Computed values

In the lab, Fe3Ge (P63/mmc) shows an ordered moment of 2 μB (hexagonal kagome, Mn3Sn type, for Fe). Calculations on hexagonal Fe$_3$Ge with PW91 yield an average DOS within approximately ±0.2 eV of the Fermi level of 0.657 states/eV per atom, a degree of spin polarisation around E$_F$ of -25.18 % and a largest atomic spin magnetic moment of 2.111 μ_B.
Calculations on Hg$_5$Se$_4$Te (I-4m2) with Stillinger-Weber (force field) yield a minimum optical phonon frequency ω$_{min}$ at the Γ point (imaginary modes negative) of 33.04 cm⁻¹.
As measured, GaSb (P63mc) has a band gap of 0.84 eV (nanostructure, monochromated valence EELS onset). Calculations on the (10-10) surface of wurtzite GaSb (P63mc) (11.2 Å film) with r2SCAN yield a theoretical electronic band gap of 0.63 eV.
With PET-OMAD-S+D3(BJ) (machine-learned potential), we obtain for a 2D sheet of GaIn$_2$SSe$_2$ (Cm) (1 monolayer) an energy of cleavage of 0.46 J/m².
With PBE, we obtain for the As$_\text{O}$ defect (site 1 of 2) in magnesium zinc oxide Mg$_2$ZnO$_3$ (Immm) (with 6.67% arsenic) a total magnetic moment per cell of 1 μ_B and a largest atomic spin magnetic moment of 0.261 μ_B.
Experiment gives Sb2SeTe2 (alloy, R-3m) a band gap of 0.42 eV (98 K, FTIR). With LDA (VWN), we obtain for Sb$_2$SeTe$_2$ (R3m) a theoretical lowest direct band-gap energy E$_{dir}$ of 0.388 eV.
Calculations on the Al$_\text{Si}$ defect (site 3 of 5) in GeN$_8$Si$_5$ (Pm) (1 in every 10 substituted) with RPBE yield a theoretical largest gap near E$_F$ of 3.950 eV and a theoretical energy of the lowest unoccupied state relative to the highest occupied state of 0.000 eV.
Calculations on the (010) surface of HfTiSi2 (P21/m) (9.2 Å film) with r2SCAN (remark: doubtful: it includes the strain energy of another functional's geometry) yield a surface energy σ of 1.94 J/m².
Experiment gives O2Si (P42/mnm) an optical gap of 8.75 eV (single crystal, 290 K, optical absorption threshold). With HSE06, we obtain for α-cristobalite O$_2$Si a theoretical lowest direct band-gap energy E$_{dir}$ of 7.362 eV.
With r2SCAN, we obtain for VTaNbC3 (P-1) an average DOS within approximately ±0.4 eV of the Fermi level of 0.406 states/eV per atom.
Experimentally, OSn (P4/nmm) has an ionisation energy of 4.65 eV (film, p-type, measured in air, photoelectron spectroscopy in air). Calculations on a 2D sheet of romarchite (OSn) (N = 2 layers) with LDA yield an ionization potential (IP) of 4.56 eV.
With LDA, we obtain for Ca substituting for Li (next to 4 Bi and 4 Li) in cubic Li3Bi (Fm-3m) (1 in 24) (remark: doubtful: it includes the strain energy of another functional's geometry) a substitution energy of 0.77 eV.
Calculations on a (010)-oriented slab of zirconium oxide ZrO$_2$ (t ≈ 10 Å, outermost O atoms replaced with S) with HSE06@PBE yield a theoretical electronic band gap of 3.60 eV.
Calculations on a (11-20)-oriented slab of intermetallic AlCu (t ≈ 10 Å, outermost Al atoms replaced with In) with PBEsol yield an E$_{vac}$ − E$_F$ of 4.21 eV.
Calculations on intermetallic Fe$_2$CoCu (Pmmm) with EAM (force field) yield a mean atomic volume of 11.7 Å^3/atom.
Calculations on the CaF$_2$HfO$_2$ (11-20) surface (R3m) (slab thickness = 5.6 Å) with SevenNet-0+D3(BJ) (machine-learned potential) yield a surface energy σ of 0.91 J/m².